Simulation summary

At the r²SCAN+rVV10 level, Cd(OH)2·H2O (P2_1/m) shows an average volume per atom of 9 Å³ per atom. According to PBE, CsSc4Ru2Te (P4/nmm) has a formation energy of -0.6 eV/atom. At the PBE level, Ba2As (P-3m1) shows a net spin moment of 0.0 Bohr magnetons per atom. At the r²SCAN+rVV10 level, NiPdIn2 (Fm-3m) shows a formation energy of -0.3 eV/atom. At the r2SCAN level, Sr2Sm8S9F10 (I4/mmm) shows a formation energy of -3.4 eV/atom. At the r²SCAN+rVV10 level, Pd3ThSe4 (Pm-3n) shows an average volume per atom of 22 Å³ per atom. According to r2SCAN, alpha-Pb3V2O8 has a net spin moment of 0.0 Bohr magnetons per atom. According to RPBE, a (100)-oriented Mn2Ni3Sb2 surface (P-4m2) has a RPBE ΔE_ads(*C) of 2.03 eV, a RPBE ΔE_ads(*O) of -0.22 eV and a difference in energy of adsorption (C minus O) at the GGA-RPBE level of 2.25 eV. At the r2SCAN level, a (110)-oriented double perovskite Ba2YTaO6 surface (Fm-3m) shows a γ_surf of 1.5 J/m^2. At the r2SCAN level, Tb3CuSnS7 (P6_3) (remark: 4f levels left out) shows a calculated bandgap energy of 1.9 eV. According to a fit to the RPA's screening (on r²SCAN's bands), KMg2InCl6 (P4/mmm) has a screening wavenumber of 1.26 Å⁻¹. According to r²SCAN+rVV10, KAc2Pd2Pt (Cmcm) has a net spin moment of 0.0 Bohr magnetons per atom. At the r²SCAN+rVV10 level, the (10-11) surface of Li2SnCl6 (P-31m) shows a γ_surf of 0.2 J/m^2. According to r2SCAN, TaON (P2_13) has an average volume per atom of 11 Å³ per atom. As measured, TaON (P21/c) has a volume of 10.76 Å³/atom (diffraction). According to r2SCAN, a (101)-oriented La3PtGe2 surface (Pnma) has a γ_surf of 0.7 J/m^2. According to r²SCAN+rVV10, K4ZnP2 (R-3m) has a net spin moment of 0.0 Bohr magnetons per atom. According to LDA against the same mixture, ZrTi2Ga (Cmcm) (compare: mixture) has a formation energy with respect to competing phases (LDA) of 17 meV per atom. At the r2SCAN level, NdRh2Ge2 (I4/mmm) shows an average volume per atom of 18 Å³ per atom. Measurements on it find a volume of 17.87 Å³/atom (diffraction). At the PBEsol level, PrYCo2I (P-6m2) shows a formation energy of -0.6 eV/atom. At the r2SCAN level, LiNb2Se4 (Pnnm) shows an average volume per atom of 21 Å³ per atom. At the HSE06 level, K3RhF6 (P2_1/c) shows a calculated bandgap energy of 4.7 eV. According to r2SCAN, NbMoAs2S4 (R3m) (remark: the magnetic order is undecided) has a maximum local moment m_max of 0.39 μ_B, a spontaneous magnetization of 0.00 T and an abs((N_↑ − N_↓)/(N_↑ + N_↓)) at EF of 0.0 %. According to r2SCAN, a (331)-oriented Os2TaAl surface (Fm-3m) has a γ_surf of 3.5 J/m^2. At the r2SCAN level, OsRh2Ir2 (I4/mmm) shows a net spin moment of 0.0 Bohr magnetons per atom.